DFT results

compound; symmetry; theory; remark; result; experiment
GeIrSe; P21; r2SCAN; -; "second-order elastic constant C11 267 GPa; second-order elastic constant C12 78.5 GPa; second-order elastic constant C13 78.0 GPa; second-order elastic constant C22 319 GPa; second-order elastic constant C23 74.1 GPa; second-order elastic constant C33 282 GPa"; -
ScZr3Zn8; R3m; r2SCAN; -; magnetic moment 0.3 μB per atom; -
A15 Cr3Si; -; r2SCAN; -; cell volume per atom 11 A^3/atom; volume = 11.81 Å³/atom (diffraction)
MgFePd2; P4/mmm; r2SCAN; -; largest on-site spin moment (sphere-integrated) 3.40 μB; -
KLuSiS4; P2_1; r2SCAN; -; "energy above the convex hull 0.0 meV/atom; cohesive energy 4.69 eV/atom; crystallographic density Dx 3.63 g cm⁻³"; -
CsKRhCl6; P312; r2SCAN+rVV10; -; electron effective mass m* 26.00 m_0; -
RaAgBr3; C2/m; r2SCAN+SOC; -; "valence-band spin splitting Δv 0.00 meV; valence-band spin-splitting constant 0.00 eV Å; SOC-induced conduction-band spin splitting 0.00 meV; spin-splitting coefficient αCB 0.00 eV Å"; -
Nb2PtSi2; C2/m; r2SCAN; -; "bare conduction-electron plasma energy Ep 2.14 eV; lowest of the three principal unscreened plasma energies 1.87 eV; first (lowest) plasmon energy 20.67 eV; solar absorptance of an opaque sample 45 %; T_vis of a 10 nm film 21 %; hyperbolic window width 0.00 eV"; -
CrZnAl2; I-4m2; r2SCAN; -; "size of the Zn NMR quadrupolar coupling CQ 6.06 MHz; highest zero-field quadrupole resonance frequency of the Zn nuclei 1.82 MHz"; -
TiCr6P4; P-6m2; r2SCAN; -; "average Bader volume of Ti 10.2 Å³; average Bader volume of Cr 10.4 Å³; average Bader volume of P 16.7 Å³"; -
ZnCrIrO6; P4_2nm; HSE06; -; theoretical electronic band gap 0.3 eV; -
LaAg(SO4)2; P-3m1; r2SCAN; -; B 63.3 GPa; -
CaY3Au4; R-3m; r2SCAN; metallic, and in good metals electrons carry most of the heat; "B/G 2.78; longitudinal elastic wave velocity (vl) 3.54 km s⁻¹; speed of sound (transverse waves) 1.74 km s⁻¹; Debye sound velocity vD 1.96 km s⁻¹; TD 205 K; minimum lattice thermal conductivity 0.48 W m⁻¹ K⁻¹"; -
La2MgCu4Al3; P-4m2; r2SCAN; -; electronic density of states at the Fermi level N(EF) 0.67 per eV per atom; -
Ag2Cr3NbS8; P2/m; r2SCAN; -; "dNN(Cr–S) 2.38 angstrom; dNN(Nb–S) 2.47 angstrom; dNN(Ag–S) 2.51 angstrom"; -
Ti4MnRh5; P4/mmm; r2SCAN+SOC; -; "magnetocrystalline anisotropy energy per unit volume -0.61 MJ/m³; magnetic anisotropy ΔE -0.56 meV per magnetic atom; spin part of the magnetisation 0.40 T"; -